Computed values

With r²SCAN, we obtain for hexagonal PrPdSn (space group P-62m) a volume of 23.4 Å3/atom. Experimentally, PrPdSn (Pnma) has a volume of 23.26 Å³/atom (diffraction).

Calculations on HfRuGe (space group P-62m) with r2SCAN, intrinsic part, bands filled at 300 K yield an unconventional spin Hall conductivity (r²SCAN, spin polarisation along the spin flow) of 321 ħ/e S/cm and a r2SCAN SHC of -237 ħ/e S/cm.

Calculations on monoclinic Ag2NiGeO4 (space group P2/m) with r2SCAN+U yield a volume of 11.9 Å3/atom.

Calculations on tetragonal ordered BaZr0.75Ti0.25O3 (space group P4/mmm) with r2SCAN with independent particles and HSE06's gap, where absorption reaches 1 per μm (remark: by direct transitions alone, 0.19 eV above the indirect gap) yield an absorption onset (α = 1 μm⁻¹) of 3.57 eV.